Simulation summary

Compound  Space group  Case  lab value  Method  Remark  Result
GdTeSe2O  P4/nmm  -  -  r2SCAN  -  electronic DOS in a window of about ±0.2 eV centered on the Fermi energy 0.128 states/eV per atom; spin polarization near E_F 0.49 %; maximum local spin moment 6.929 μB
Heusler FeCo₂Ga  -  uniaxial strain ∥ [111]: +0.75%  -  HSE06  without LO-TO splitting  top zone-centre optical mode 253 cm⁻¹
VRh₂Ir  Ama2  -  -  PBEsol  -  electronic DOS in a window of about ±0.2 eV centered on the Fermi energy 0.531 states/eV per atom; Voigt–Reuss–Hill shear modulus 169.6 GPa; modulus of elasticity (Hill average) 430.4 GPa; Poisson's ratio (Hill) 0.269; v_L (polycrystal) 6.195 km s⁻¹; polycrystalline transverse sound velocity 3.485 km s⁻¹
chalcopyrite cadmium tin arsenide  -  -1.5% biaxial strain parallel to (100)  -  SG4  without LO-TO splitting  top zone-centre optical mode 229 cm⁻¹
Hf2W2N3  Imm2  -  -  HSE06  -  electronic DOS in a window of about ±0.2 eV centered on the Fermi energy 0.406 states/eV per atom
Ti₃W₃Al₂C₄  P-3m1  -  -  PET-MAD-S 1.6 (machine-learned potential)  -  formation energy from the elements -0.4 eV atom⁻¹
GeSiN₂O  Cm  +1% biaxial strain parallel to (001)  -  PBEsol on HSE06 bands + SOC  -  isotropically averaged electron mobility μ_e at room temperature 204.7 cm² V⁻¹ s⁻¹; directionally averaged electron mobility in the plane of the applied strain at room temperature 195.8 cm² V⁻¹ s⁻¹; electron mobility μ_⊥ (perpendicular to the strained plane, T = 300 K) 222.6 cm² V⁻¹ s⁻¹
LaGaSe₂  P2₁  2 GPa  -  PBEsol  without LO-TO splitting  top zone-centre optical mode 228 cm⁻¹
CdNbIr₂  P4/mmm  -  -  r2SCAN  -  lowest zone-center optical phonon frequency (negative if imaginary) 70.76 cm⁻¹
Sc₆O  P-31m  0.5 GPa  -  PBEsol  without LO-TO splitting  top zone-centre optical mode 380 cm⁻¹
Mo₂GeSi₃  Amm2  -  -  LDA  -  electronic DOS in a window of about ±0.2 eV centered on the Fermi energy 0.101 states/eV per atom
HgZn₂SeTe₂  Imm2  +1% [010] uniaxial strain, lateral dimensions fixed  -  HISS  without LO-TO splitting  top zone-centre optical mode 199 cm⁻¹
Ag₃Al₂GaSe₆  P31m  -  -  r2SCAN  -  harmonic mean of the directional hole effective masses 0.498 m_e; E_mix (ref. AgAlSe₂ and AgGaSe₂, both P3m1) 1.030 meV/atom
MgMnC₂O₆  R-3  -0.5% biaxial strain parallel to (10-10)  -  HSE06  -  atomic volume 10 Å³ per atom
Sr₃PBr₃  Pm-3m  -  -  HSE06  -  atomic volume 34 Å³ per atom
SrPbC₄N₄S₄  C2  lattice parameters set to BaPbC₄N₄S₄ values  -  BEEF-vdW  -  theoretical E_g 2.9 eV
α-AgGaO2  R-3m  -2% uniaxial strain along [0001]  unstrained AgGaO2 (Pna21): volume = 13.59 Å³/atom (293 K, diffraction)  LDA  -  atomic volume 12 Å³ per atom
Ga₆N₂P₃As  P3m1  -  -  r2SCAN  -  lowest zone-center optical phonon frequency (negative if imaginary) 49.03 cm⁻¹
MoNi  P4/nmm  on the lattice of TaNi  -  PBEsol  -  lowest zone-center optical phonon frequency (negative if imaginary) -124.4 cm⁻¹
Ag2InGaO4  Pnnm  -  -  HSE06  -  theoretical direct gap E_g,dir 1.857 eV
Ba4NaCuO6  C2/m  -  -  r2SCAN  -  ρ_calc 5.737 g cm⁻³; average distance from each atom to its closest neighbor 2.216 Å; a 5.588 Å; b-axis lattice constant 13.64 Å; c 5.590 Å; conventional unit-cell parameter β 96.13 degrees
Be₂CdZn₂Se₅  R3m  -  -  r²SCAN+SOC  -  atomic volume 22 Å³ per atom
LaIn₂O₄I  P4/mmm  -  -  LDA  -  formation energy from the elements -2.1 eV atom⁻¹
Rb₂PdF₅  P4/mmm  -1.2% biaxial strain parallel to (100)  -  rev-vdW-DF2  doubtful: the average over energy may be far from the value at the Fermi level itself, and can even change the other way  electronic DOS in a window of about ±0.2 eV centered on the Fermi energy 0.069 states/eV per atom
In₄P₃N  Cm  -  -  r2SCAN  -  ρ_calc 5.126 g cm⁻³; average distance from each atom to its closest neighbor 2.368 Å; a 14.86 Å; b-axis lattice constant 4.018 Å; c 6.941 Å; conventional unit-cell parameter β 117.8 degrees
NbNi₂  P6/mmm  lattice parameters set to MoNi₂ values  -  r2SCAN  -  electronic DOS in a window of about ±0.2 eV centered on the Fermi energy 1.141 states/eV per atom; mean Fermi velocity ⟨v_F⟩ 3.731 10⁵ m/s; maximum local spin moment 0.000 μB
Sr4PtAu  P4/mmm  -  -  HSE06  -  lowest zone-center optical phonon frequency (negative if imaginary) 30.08 cm⁻¹
CsZn2  Imma  on the lattice of CsHg2  -  TASK  -  electronic DOS in a window of about ±0.2 eV centered on the Fermi energy 0.530 states/eV per atom
MnRuCoAl  F-43m  -  -  PBEsol  -  electronic DOS in a window of about ±0.2 eV centered on the Fermi energy 0.916 states/eV per atom; mean Fermi velocity ⟨v_F⟩ 1.250 10⁵ m/s; spin polarization near E_F 94.95 %; Voigt–Reuss–Hill shear modulus 90.02 GPa; modulus of elasticity (Hill average) 238.3 GPa; C11 277.1 GPa
OsGa3  P42/mnm  -1.2% biaxial strain in the (001) plane  -  PET-OMat-S (machine-learned potential)  -  atomic volume 18 Å³ per atom
KBaAs  F-43m  -  -  TASK  doubtful  harmonic mean of the directional hole effective masses 1.498 m_e
BaFe₂C₂  I4/mmm  +3% biaxial strain parallel to (001)  -  LDA  -  atomic volume 14 Å³ per atom